Q: What does r2SCAN+rVV10 give for the (10-11) surface of intermetallic RuCo6 (No. 148) (slab thickness = 4.1 Å)?
A: The density of states within about 0.2 eV of the Fermi level is 0.917 states/eV per atom, the spin polarisation near the Fermi level is -71.74 % and the largest spin moment on one atom is 2.161 μB.

Task: estimate the r2SCAN meta-GGA result for a (110) film of MgGeO3 (~8 Å thick, outermost O replaced by S).
Answer: ionization energy 6.15 eV

Task: estimate the r2SCAN meta-GGA result for P_Ga^{×} (site 3 of 4) in Ga4Al4N7P (No. 8) (32 atoms per supercell, pure elements as reference).
Answer: defect formation energy 3.59 eV

Task: estimate the rVV10 result for Al_Ti^{×} in titanium aluminum chloride (TiAl2Cl8) (No. 15) (44 atoms per supercell, pure elements as reference).
Answer: defect formation energy 1.54 eV

Task: estimate the HSE06 hybrid DFT result for Pt_S^{×} in a sheet of platinum sulfide (PtS2) (36-atom supercell).
Answer: theoretical widest gap near the Fermi level 2.491 eV and theoretical gap between filled and empty levels 2.491 eV

Task: estimate the HSE06 hybrid DFT result for the (010) surface of francium rubidium bromide (Fr4RbBr5) (No. 71) (slab thickness = 10.9 Å).
Answer: mean distance to the nearest neighbour 3.637 Å, distance between the film's outermost nuclei 7.426 Å and shortest distance between two atoms 3.506 Å

Q: What does DFT (PBEsol) give for In_Ga in a sheet of GaBNP (substitution level 1/8)?
A: The electron affinity is 4.08 eV.

Q: What does DFT (PBEsol) give for calcium indium germanide (CaInGe) (No. 194)?
A: The density of states within about 0.4 eV of the Fermi level is 0.226 states/eV per atom.

Task: estimate the DFT (PBEsol) result for the (110) surface of cesium iron selenide (CsFe2Se3) (No. 63) (slab thickness = 14.8 Å).
Answer: net moment 0.13 μB/atom

Task: estimate the optB88-vdW result for the (010) surface of palladium nickel boride (PdNi2B) (No. 63) (slab thickness = 8.3 Å) (remark: doubtful: it includes the strain energy of another functional's geometry).
Answer: surface energy 2.02 J/m2

Q: What does SevenNet-0 (machine-learned potential) give for Ta substituting for Ti in TiW6 (R-3m) (1 in 4)?
A: The substitution energy is 0.13 eV.

Task: estimate the r2SCAN meta-GGA result for the (11-20) surface of NaHS (No. 160) (slab thickness = 19.9 Å).
Answer: ionization energy 5.67 eV

Q: What does r2SCAN meta-GGA give for V_Nb^{×} (next to 12 Nb and 2 W) in intermetallic Nb5W (No. 65) (24-atom supercell)?
A: The mean outward shift of the defect site's first shell of neighbours is -0.039 Å and the largest shift of a host atom is 0.139 Å.

Q: What does DFT-LDA give for aluminum hydride (AlH3) (No. 63)?
A: The theoretical widest gap near the Fermi level is 2.621 eV and the theoretical gap between filled and empty levels is 2.621 eV.
In experiments on AlH3 (R-3c), the optical gap is 3.72 eV (powder, UV-vis diffuse reflectance absorption edge).

Q: What does vdW-DF give for Ta_Zr in intermetallic ZrHg (No. 123) (substitution level 1/16)?
A: The density of states within about 0.4 eV of the Fermi level is 0.943 states/eV per atom.

Q: What does SevenNet-0 (machine-learned potential) give for intermetallic Ti4Al5 (No. 139)?
A: The volume is 15.9 Å³/atom.

Task: estimate the DFT (PBEsol) result for RuCo2Cu2Al5 (Amm2).
Answer: Poisson's ratio (Hill average) 0.296, longitudinal speed of sound in a polycrystal 6.553 km/s, transverse speed of sound in a polycrystal 3.528 km/s and elastic Debye temperature 508.1 K

Task: estimate the HSEsol result for the (111) surface of scandium rhodium boride (Sc2Rh6B) (No. 225) (slab thickness = 13.7 Å) (remark: doubtful: it includes the strain energy of another functional's geometry).
Answer: surface energy 2.48 J/m2

Q: What does DFT (PBEsol) give for the (100) surface of barium platinum arsenide (BaPt2As2) (No. 139) (slab thickness = 8.9 Å)?
A: The work function is 3.96 eV.

Task: estimate the mBEEF result for ordered Mg0.8Zn0.2Se (No. 119).
Answer: mean electron mass 0.23 m_e

Task: estimate the DFT-LDA result for the (11-20) surface of lithium silver carbide (LiAgC2) (No. 187) (slab thickness = 7.5 Å).
Answer: electron affinity 5.96 eV

Task: estimate the EAM (force field) result for intermetallic WPt3 (No. 194).
Answer: volume 16.0 Å³/atom

Task: estimate the DFT-LDA result for the (001) surface of lead fluoride (PbF3) (No. 225) (slab thickness = 18.0 Å) (remark: doubtful: it includes the strain energy of another functional's geometry).
Answer: surface energy 0.21 J/m2

Task: estimate the SevenNet-0 (machine-learned potential) result for the (100) surface of SrHfPt (P4/nmm) (4.7 Å film).
Answer: surface energy 0.69 J/m2

Q: What does r2SCAN meta-GGA give for HfTaNbWC4 (No. 8)?
A: The transverse speed of sound in a polycrystal is 4.175 km/s and the elastic Debye temperature is 614.2 K.

Task: estimate the B3PW91 result for ordered Na0.75Li0.25HSe (No. 3).
Answer: theoretical band gap 4.12 eV

Task: estimate the r2SCAN meta-GGA result for BeAl6P2As5 (No. 5) (closely spaced dopants).
Answer: theoretical gap between filled and empty levels 0.000 eV

Task: estimate the PBEsol+D3(BJ) result for a sheet of ordered SnS1.5Te0.5 (No. 26) (1-layer slab).
Answer: theoretical band gap 0.00 eV

Task: estimate the DFT-LDA result for V_O^{×} in yttrium copper oxide (YCu6O8) (No. 225) (60-atom supercell).
Answer: density of states within about 0.4 eV of the Fermi level 0.450 states/eV per atom

Q: What does HSE06 hybrid DFT give for the (11-20) surface of BaMnWO6 (P312) (10.2 Å film)?
A: The ionization energy is 7.14 eV.

Q: What does HSE06 hybrid DFT give for the (100) surface of intermetallic LaTi2Ga4 (No. 139) (slab thickness = 13.7 Å)?
A: The work function is 4.35 eV.

Q: What does DFT (PBEsol) give for the (11-20) surface of lutetium copper oxide (LuCuO2) (No. 166) (slab thickness = 5.1 Å)?
A: The surface energy is 1.22 J/m2.